Crystal  Symmetry  System  Theory  Remark  Result  experiment
WMoS2Te2  P-6m2  -  r²SCAN+rVV10  doubtful  elastic stiffness coefficient c44 18.10 GPa; ν_VRH 0.266  -
FeCoPt  I4mm  -  PET-OMat-S (machine-learned potential)  -  elastic stiffness coefficient c44 82.20 GPa; ν_VRH 0.398; longitudinal sound velocity v_l (polycrystalline) 4.216 km s⁻¹; v_t (polycrystal) 1.735 km s⁻¹; θ_D from elastic constants 248.8 K  -
Ga2PN  P-4m2  -  MACE-MPA-0 (machine-learned potential)  -  elastic stiffness coefficient c44 43.42 GPa  -
fcc Ag  -  -  DFT-LDA  -  elastic stiffness coefficient c44 58.19 GPa  C44 = 46.1 GPa (A1, single crystal, 298 K, adiabatic)
TaCd3  Pm-3m  -  DFT (PBE)  -  elastic stiffness coefficient c44 61.44 GPa; ν_VRH 0.297; longitudinal sound velocity v_l (polycrystalline) 3.887 km s⁻¹; v_t (polycrystal) 2.088 km s⁻¹; θ_D from elastic constants 256.4 K  -
In5PAs4  I-4m2  -  MACE-MPA-0 (machine-learned potential)  -  elastic stiffness coefficient c44 31.94 GPa; ν_VRH 0.325; Vickers hardness predicted by an empirical model 3.335 GPa; longitudinal sound velocity v_l (polycrystalline) 4.060 km s⁻¹; v_t (polycrystal) 2.067 km s⁻¹; θ_D from elastic constants 224.3 K  -
Co2PtNi  R3m  -  EAM (force field)  -  elastic stiffness coefficient c44 53.74 GPa; ν_VRH 0.358; longitudinal sound velocity v_l (polycrystalline) 4.503 km s⁻¹; v_t (polycrystal) 2.117 km s⁻¹; θ_D from elastic constants 309.9 K  -
Au  Fm-3m  -  DFT (PBE)  -  elastic stiffness coefficient c44 28.35 GPa  C44 = 42 GPa (fcc)
ScGaN2  P4/mmm  -  SevenNet-l3i5 (machine-learned potential)  -  elastic stiffness coefficient c44 127.7 GPa  -
CsNaNb2O6  P4/mmm  -  MACE-MPA-0 (machine-learned potential)  -  elastic stiffness coefficient c44 78.96 GPa; ν_VRH 0.255; longitudinal sound velocity v_l (polycrystalline) 7.354 km s⁻¹; v_t (polycrystal) 4.218 km s⁻¹; θ_D from elastic constants 582.9 K  -
B1 HfN  -  -  revPBE  -  elastic stiffness coefficient c44 117.6 GPa; ν_VRH 0.254; longitudinal sound velocity v_l (polycrystalline) 5.873 km s⁻¹; v_t (polycrystal) 3.371 km s⁻¹; θ_D from elastic constants 489.1 K  C44 = 150 GPa (295 K, neutron scattering), Poisson's ratio = 0.25 (cubic), Debye temperature = 421 K (B1, calorimetric, computed per mole of metal atoms only, low-temperature specific heat)
LuTe  Fm-3m  in the LuSe lattice  DFT (PBEsol)  -  elastic stiffness coefficient c44 2.55 GPa; ν_VRH 0.381  -
GaLuO3  R3  -  MACE-MPA-0 (machine-learned potential)  -  elastic stiffness coefficient c44 40.48 GPa; ν_VRH 0.297; longitudinal sound velocity v_l (polycrystalline) 5.246 km s⁻¹; v_t (polycrystal) 2.820 km s⁻¹; θ_D from elastic constants 407.8 K  -
HfZr2MoO8  P-4m2  -  SevenNet-0 (machine-learned potential)  -  elastic stiffness coefficient c44 13.39 GPa  -
tetragonal ZrO2  -  -  rigid-ion Morse (force field)  doubtful: this method may have relaxed the cell to another structure than the given one  elastic stiffness coefficient c44 111.1 GPa; ν_VRH 0.273  Poisson's ratio = 0.32 (tetragonal, ceramic)
AlGaP2  P3m1  -  MACE-MPA-0 (machine-learned potential)  -  elastic stiffness coefficient c44 36.88 GPa; ν_VRH 0.286; Vickers hardness predicted by an empirical model 6.594 GPa; longitudinal sound velocity v_l (polycrystalline) 6.805 km s⁻¹; v_t (polycrystal) 3.726 km s⁻¹; θ_D from elastic constants 448.8 K  -
CeZr  R-3m  -  PET-OMat-S (machine-learned potential)  -  elastic stiffness coefficient c44 13.73 GPa; ν_VRH 0.361; longitudinal sound velocity v_l (polycrystalline) 3.225 km s⁻¹; v_t (polycrystal) 1.502 km s⁻¹; θ_D from elastic constants 171.0 K  -
Ga3As2Sb  P3m1  -  PET-OMat-S (machine-learned potential)  -  elastic stiffness coefficient c44 29.98 GPa  -
MgHgZn2O4  P3m1  -  DFT (PBE)  -  elastic stiffness coefficient c44 22.31 GPa; ν_VRH 0.376; longitudinal sound velocity v_l (polycrystalline) 4.796 km s⁻¹; v_t (polycrystal) 2.135 km s⁻¹; θ_D from elastic constants 300.3 K  -
Mg3HgSTe3  P3m1  -  PET-OMat-S (machine-learned potential)  -  elastic stiffness coefficient c44 11.98 GPa  -
AlP  R-3m  in the GaP lattice  GFN1-xTB (tight binding)  -  elastic stiffness coefficient c44 25.42 GPa; ν_VRH 0.276; longitudinal sound velocity v_l (polycrystalline) 6.173 km s⁻¹; v_t (polycrystal) 3.433 km s⁻¹; θ_D from elastic constants 397.2 K  unstrained AlP (F-43m): Debye temperature = 687 K (300 K)
Ga2AlAs2Sb  P3m1  -  DFT (PBE)  -  elastic stiffness coefficient c44 31.05 GPa; ν_VRH 0.246; Vickers hardness predicted by an empirical model 5.135 GPa; longitudinal sound velocity v_l (polycrystalline) 4.636 km s⁻¹; v_t (polycrystal) 2.689 km s⁻¹; θ_D from elastic constants 300.8 K  -
SnGe  P6_3mc  -  SevenNet-l3i5 (machine-learned potential)  -  elastic stiffness coefficient c44 16.04 GPa; ν_VRH 0.365; Vickers hardness predicted by an empirical model 2.504 GPa; longitudinal sound velocity v_l (polycrystalline) 3.781 km s⁻¹; v_t (polycrystal) 1.744 km s⁻¹; θ_D from elastic constants 190.1 K  -
rock-salt ZrN  Fm-3m  -  DFT (PBEsol)  -  elastic stiffness coefficient c44 126.4 GPa; ν_VRH 0.248; longitudinal sound velocity v_l (polycrystalline) 8.123 km s⁻¹; v_t (polycrystal) 4.702 km s⁻¹; θ_D from elastic constants 682.3 K  C44 = 138 GPa (295 K, neutron scattering), Poisson's ratio = 0.25, Debye temperature = 515 K (calorimetric)
YSc2N3  P-3m1  -  MACE-MPA-0+D3(BJ) (machine-learned potential)  -  elastic stiffness coefficient c44 156.2 GPa  -
PbSrTa2O6  P4/mmm  -  MACE-MPA-0 (machine-learned potential)  doubtful: the cell is unstable against strain in DFT  elastic stiffness coefficient c44 47.81 GPa; ν_VRH 0.332; longitudinal sound velocity v_l (polycrystalline) 5.394 km s⁻¹; v_t (polycrystal) 2.703 km s⁻¹; θ_D from elastic constants 378.9 K  -
Pb2SSe  P3m1  -  DFT (PBEsol)  -  elastic stiffness coefficient c44 11.89 GPa  -
YScAlN3  P3m1  -  MACE-MPA-0 (machine-learned potential)  -  elastic stiffness coefficient c44 111.6 GPa; ν_VRH 0.252; longitudinal sound velocity v_l (polycrystalline) 8.172 km s⁻¹; v_t (polycrystal) 4.706 km s⁻¹; θ_D from elastic constants 688.2 K  -
RbKBrI  P4/mmm  -  PET-OMAD-S (machine-learned potential)  -  elastic stiffness coefficient c44 3.35 GPa; ν_VRH 0.283; longitudinal sound velocity v_l (polycrystalline) 2.472 km s⁻¹; v_t (polycrystal) 1.361 km s⁻¹; θ_D from elastic constants 129.9 K  -
Ba3TaSn2O9  P4/mmm  -  MACE-MPA-0 (machine-learned potential)  -  elastic stiffness coefficient c44 82.02 GPa  -
Ti2NI  P-6m2  -  PET-OMAD-S (machine-learned potential)  -  elastic stiffness coefficient c44 56.41 GPa; ν_VRH 0.234; longitudinal sound velocity v_l (polycrystalline) 6.027 km s⁻¹; v_t (polycrystal) 3.551 km s⁻¹; θ_D from elastic constants 475.6 K  -
Si3P4  P6_3/m  -  DFT (PBE)  doubtful  elastic stiffness coefficient c44 28.70 GPa; ν_VRH 0.331; longitudinal sound velocity v_l (polycrystalline) 7.104 km s⁻¹; v_t (polycrystal) 3.568 km s⁻¹; θ_D from elastic constants 426.6 K  -